Simulation summary

C5Sn3 [R3m]
functional: N12
density of states within about 0.2 eV of the Fermi level: 0.141 states/eV per atom

Au4PdIn [C2/m]
functional: PET-OMat-S (machine-learned potential)
remark: without LO-TO splitting
top optical phonon: 150 cm⁻¹

Mg2Al2S2Se3 [P-3m1]
functional: PBEsol+D3(BJ)
elastic constant C13: 22.05 GPa
elastic constant C33: 76.61 GPa
elastic constant C44: 17.52 GPa
Poisson's ratio (Hill average): 0.278

FeCo4 [R-3m], on the lattice of IrCo4
functional: HSE
density of states within about 0.2 eV of the Fermi level: 0.433 states/eV per atom
spin polarisation near the Fermi level: -50.11 %
largest spin moment on one atom: 3.371 μB

Hf2N2O [C2/m]
functional: BEEF-vdW
computed band gap: 1.92 eV

chalcopyrite AgGaS2 [I-42d], -3% biaxial strain in the (001) plane
functional: MACE-MPA-0 (machine-learned potential)
volume: 21.8 Å³ per atom
measured: unstrained AgGaS2 (I-42d): volume 21.15 Å³/atom (diffraction)

La2FeAlO6 [I4/m], biaxial ε_∥ = +1.5%, (001) plane
functional: HSE
remark: not the ground state; without LO-TO splitting
top optical phonon: 743 cm⁻¹

SbNO [I2_12_12_1]
functional: PET-OMat-S (machine-learned potential)
volume: 20.6 Å³ per atom

BaRuP [P4/nmm]
functional: AM05
lowest optical phonon at the zone centre (negative if imaginary): 72.71 cm⁻¹

Ge2O3 [R-3]
functional: r²SCAN
computed band gap: 3.25 eV

K3Cu3P2 [R-3m], under an applied pressure of 1 GPa
functional: HSE
lattice constant a: 5.682 Å
lattice constant c: 19.83 Å
density: 3.324 g/cm³
mean distance to the nearest neighbour: 2.662 Å
shortest distance from K to its first shell of neighbours: 3.235 Å
longest distance from K to its first shell of neighbours: 3.727 Å
measured: K3Cu3P2 (R-3m) at ambient pressure: a = 5.72, c = 19.93 Å (diffraction)

Y3Fe2Zn [P4/mmm]
functional: PET-OMat-S (machine-learned potential)
energy of formation: 0.00 eV per atom

Cu2SiSe3 [Imm2]
functional: HSE
remark: doubtful
computed smallest direct gap: 0.564 eV

K3NaW2O8 [P-3m1]
functional: GGA-PBEsol
mean electronic relative permittivity: 2.703
long-wavelength refractive index (mean over directions): 1.644
birefringence (extraordinary less ordinary index): 0.033

WMo2S5Se [P3m1]
functional: rVV10
remark: without LO-TO splitting
top optical phonon: 440 cm⁻¹

Zn5Se4Te [R3m]
functional: SevenNet-0 (machine-learned potential)
energy of formation: -0.66 eV per atom

WC-type MoP, uniaxial strain ∥ [1-100]: +1.6%
functional: LDA
density of states within about 0.2 eV of the Fermi level: 0.426 states/eV per atom
mean Fermi velocity: 5.813 10⁵ m/s
energy relative to the unstrained cell: 3.403 meV/atom
uniaxial stress, positive in tension: 4.740 GPa

InGaAl2Sb3As [Cm]
functional: GGA-PBEsol
volume: 28.6 Å³ per atom

SrCa2As2 [P-3m1]
functional: GGA-PBEsol
mean electron mass: 0.66 electron masses

Mo2RuNi [Pmm2]
functional: MACE-MPA-0 (machine-learned potential)
elastic Debye temperature: 360.1 K

Sc4As3S [Cmmm]
functional: HISS
elastic Debye temperature: 475.8 K

YSc2N [R-3m]
functional: MACE-MPA-0 (machine-learned potential)
energy of formation: -0.90 eV per atom

infinite-layer SrCuO2 [P4/mmm], uniaxial strain ∥ [110]: +3.6%
functional: MACE-MPA-0 (machine-learned potential)
energy relative to the unstrained cell: 12.82 meV/atom
uniaxial stress, positive in tension: 8.307 GPa

ScCuSe2 [R-3m]
functional: HSE
lowest optical phonon at the zone centre (negative if imaginary): 64.76 cm⁻¹

KSrP [F-43m]
functional: LDA
lowest optical phonon at the zone centre (negative if imaginary): 136.2 cm⁻¹

Ti2B [R-3m]
functional: HSE
energy of formation: -0.34 eV per atom

Sc6Ni2PdZn3 [Cmmm]
functional: GGA-PBEsol
energy of formation: -0.50 eV per atom

Hf2CuRh [P4/mmm]
functional: HSE
lowest optical phonon at the zone centre (negative if imaginary): 73.30 cm⁻¹

MgScPdIn [F-43m]
functional: GGA-PBEsol
density of states within about 0.2 eV of the Fermi level: 0.518 states/eV per atom
mean Fermi velocity: 5.870 10⁵ m/s
shear modulus (Hill average): 28.63 GPa
Young's modulus (Hill average): 77.44 GPa
elastic constant C11: 101.6 GPa
elastic constant C12: 80.19 GPa

Ga2AlAs3 [P3m1], biaxial ε_∥ = +2.4%, (0001) plane
functional: r²SCAN
volume: 23.7 Å³ per atom

wurtz-stannite Ag2CdSiS4, under +3.6% shear between [010] and [100]
functional: PBE0-1/3
computed band gap: 3.56 eV
measured: unstrained Ag2CdSiS4 (Pmn21): band gap 2.56 eV (powder, diffuse reflectance)

As4SiS8 [F-43m], under an applied pressure of 1 GPa
functional: PET-MAD-S 1.6 (machine-learned potential)
volume: 21.8 Å³ per atom